Simulation summary

Experimentally, ThN (Fm-3m) has a formation enthalpy of -391.2 kJ/mol (298 K). Within vdW-DF-cx, NaCl-type ThN is found to have an enthalpy of formation of -1.74 eV/atom.
V2CAs MAX phase was studied in PBE0, where its net spin moment equals 0.00 μB per atom.
Within HSE06, corrected for spin-orbit coupling, rhombohedral BiFeO3 is found to have an enthalpy of formation of -1.32 eV/atom.
CsCl-type TmCd (Pm-3m) was studied in optB88-vdW, where its enthalpy of formation equals -0.33 eV/atom.
Measurements on WCl4 (C2/m) find a = 11.782, b = 6.475, c = 8.062 Å (single crystal, single-crystal X-ray diffraction, on the paper's own axes). WCl4 (C2/m) was studied in BLYP, where its lattice constant a equals 19.607 Å, its unit cell dimension b equals 6.638 Å, its unit cell dimension c equals 13.185 Å and its unit cell parameter beta equals 132.15 deg.
Measurements on CsPbI3 (Pnma) find a = 10.434, b = 4.79, c = 17.761 Å (293 K, diffraction, on the paper's own axes). Within BLYP, yellow-phase CsPbI3 is found to have a lattice constant a of 11.581 Å, a unit cell dimension b of 5.020 Å and a unit cell dimension c of 18.555 Å.
Within r2SCAN, K2NiF4-type Sr2TiO4 (remark: the highest of several in any direction) is found to have a longitudinal optical phonon frequency at the Γ point of 723 cm⁻¹.
C15 TaV2 (Fd-3m) was studied in MS2, where its net spin moment equals 0.00 μB per atom.